DFT results

Formula, Space group, Case, Functional, Remark, Result, expt.
cubic Cl6Tl2W, #225, -, PBE, -, density 5.236 g/cm³; mean distance to the nearest neighbour 2.640 Å; lattice constant a 10.07 Å; mean distance from the Tl site to its 12 nearest neighbours 3.564 Å, a = 9.87 Å (diffraction)
AlSc2InN4, P4/mmm, -, SevenNet-0 (machine-learned potential), -, bulk modulus 199 GPa, -
orthorhombic N5Sb3, #63, "[001] axis strained by +2.4%, remaining dimensions unchanged", PBEsol, -, mean distance to the nearest neighbour 2.068 Å; shortest distance from N to its first shell of neighbours 2.025 Å; longest distance from N to its first shell of neighbours 2.267 Å, -
IrHf2NbO8, Cmm2, -2.4% uniaxial strain along [100], LDA, -, longest distance from Hf to its first shell of neighbours 2.100 Å; mean transverse strain 0.411 %, -
monoclinic As2NbP2W, #8, -1.5% uniaxial strain parallel to [001], PBEsol, -, "density of states within about 0.2 eV of the Fermi level 0.452 states/eV per atom; energy relative to the unstrained cell 2.471 meV/atom; uniaxial stress, positive in tension -3.156 GPa", -
tetragonal calcium titanate, #140, -, PBE, doubtful, hole mass (harmonic mean over directions) 1.944 m_e, -
monoclinic ReS8TaW2, #10, -, rev-vdW-DF2, -, formation energy -0.7 eV/atom, -
Ta, Im-3m, -, PBEsol, -, lattice constant a 3.282 Å; density 16.99 g/cm³; mean distance to the nearest neighbour 2.843 Å; shortest distance from Ta to its first shell of neighbours 2.843 Å; longest distance from Ta to its first shell of neighbours 2.843 Å, "a = 3.3 Å (bcc, 298 K), density = 16.6 g/cm³ (cubic)"